Simulation summary

Task: estimate the r²SCAN+rVV10 result for Li2SiTeO6 (C2).
Answer: shear modulus μ 46 GPa and Young modulus 122 GPa

Task: estimate the DFT-r2SCAN result for A15 Nb3Sn (Pm-3n).
Answer: shear modulus μ 31 GPa and Young modulus 88 GPa
As measured, it has a Young's modulus of 130 GPa (A15, polycrystal, 300 K, reacted layer, about 1-2 at.% Cu, slightly Sn-poor, vibrating reed).

Task: estimate the DFT-r2SCAN result for cubic Co2VGe (No. 225).
Answer: shear modulus μ 90 GPa and Young modulus 239 GPa

Task: estimate the DFT-r2SCAN result for rhombohedral Pd5Ag2ZnSn2 (No. 166).
Answer: shear modulus μ 27 GPa and Young modulus 76 GPa

Task: estimate the DFT-r2SCAN result for trigonal Li7Ni2As3 (No. 156).
Answer: shear modulus μ 47 GPa and Young modulus 113 GPa

Q: What does DFT-r2SCAN give for monoclinic CuNiF4 (No. 14)?
A: The shear modulus μ is 36 GPa and the Young modulus is 98 GPa.

Q: What does DFT-r2SCAN give for GdZnAl (P63mc)?
A: The shear modulus μ is 58.2 GPa and the Young modulus is 138 GPa.

Task: estimate the DFT-r2SCAN result for tetragonal LiRhBe (No. 129).
Answer: shear modulus μ 32 GPa and Young modulus 81 GPa

Q: What does r²SCAN+rVV10 give for BaAg4TeSe2 (R-3m)?
A: The shear modulus μ is 9 GPa and the Young modulus is 24 GPa.

Task: estimate the DFT-r2SCAN result for Ni2AuSn4 (R-3m).
Answer: shear modulus μ 43 GPa and Young modulus 113 GPa

Q: What does DFT-r2SCAN give for tetragonal TlAg2SiTe4 (No. 121)?
A: The shear modulus μ is 12 GPa and the Young modulus is 32 GPa.

Task: estimate the DFT-r2SCAN result for hexagonal YZn2 (No. 191).
Answer: shear modulus μ 48 GPa and Young modulus 118 GPa

Task: estimate the r²SCAN+rVV10 result for monoclinic ordered Ta0.5Nb0.5O2Cl (No. 11).
Answer: shear modulus μ 35 GPa and Young modulus 88 GPa

Task: estimate the DFT-r2SCAN result for RuB2 (Pmmn).
Answer: shear modulus μ 181 GPa and Young modulus 451 GPa
Measurements on RuB2 (Pmmn) find a Young's modulus of 366 GPa (polycrystal, nanoindentation).

Q: What does DFT-r2SCAN give for monoclinic Ag2LaLuS4 (No. 4)?
A: The shear modulus μ is 16 GPa and the Young modulus is 43 GPa.

Q: What does DFT-r2SCAN give for RbNaCrO4 (Cc)?
A: The shear modulus μ is 8 GPa and the Young modulus is 22 GPa.

Task: estimate the r²SCAN+rVV10 result for matlockite-type BaIF.
Answer: shear modulus μ 18 GPa and Young modulus 47 GPa

Q: What does DFT-r2SCAN give for trigonal Li2HfAs2 (No. 164)?
A: The shear modulus μ is 49 GPa and the Young modulus is 117 GPa.

Q: What does DFT-r2SCAN give for monoclinic LiYAs2 (No. 11) (spin-paired calculation)?
A: The shear modulus μ is 53 GPa and the Young modulus is 126 GPa.

Task: estimate the DFT-r2SCAN result for alpha-W2C (No. 164).
Answer: shear modulus μ 164 GPa and Young modulus 423 GPa
When W2C (L'3 type, hexagonal, P63/mmc) is measured, the Young's modulus is 419.72 GPa.

Q: What does DFT-r2SCAN give for BaB2O3F2 (P321)?
A: The shear modulus μ is 65 GPa and the Young modulus is 159 GPa.

Q: What does DFT-PBE give for hexagonal Ta5BAs3 (No. 193)?
A: The shear modulus μ is 37 GPa and the Young modulus is 104 GPa.

Q: What does DFT-r2SCAN give for tetragonal K2AuBS4 (No. 140) (spin-paired calculation)?
A: The shear modulus μ is 17 GPa and the Young modulus is 44 GPa.

Q: What does DFT-r2SCAN give for tetragonal ScRh2Si2 (No. 139)?
A: The shear modulus μ is 88 GPa and the Young modulus is 226 GPa.

Task: estimate the r²SCAN+rVV10 result for monoclinic OsSbTe (No. 14).
Answer: shear modulus μ 92 GPa and Young modulus 225 GPa

Q: What does DFT-r2SCAN give for hexagonal W2Co3Ni3 (No. 194)?
A: The shear modulus μ is 131 GPa and the Young modulus is 340 GPa.

Task: estimate the r²SCAN+rVV10 result for tetragonal CsInTe2 (No. 140).
Answer: shear modulus μ 12 GPa and Young modulus 29 GPa

Q: What does DFT-r2SCAN give for hexagonal GdBeB (No. 194)?
A: The shear modulus μ is 71 GPa and the Young modulus is 174 GPa.

Q: What does DFT-r2SCAN give for monoclinic In2Si2O7 (No. 12)?
A: The shear modulus μ is 69 GPa and the Young modulus is 182 GPa.

Q: What does DFT-r2SCAN give for FeNiGe (P63/mmc)?
A: The shear modulus μ is 51 GPa and the Young modulus is 140 GPa.

Q: What does r²SCAN+rVV10 give for tetragonal RbAlF4 (No. 127)?
A: The shear modulus μ is 39 GPa and the Young modulus is 96 GPa.

Q: What does DFT-PBE give for orthorhombic Ta3Ni4Be2Si2 (No. 71)?
A: The shear modulus μ is 113 GPa and the Young modulus is 287 GPa.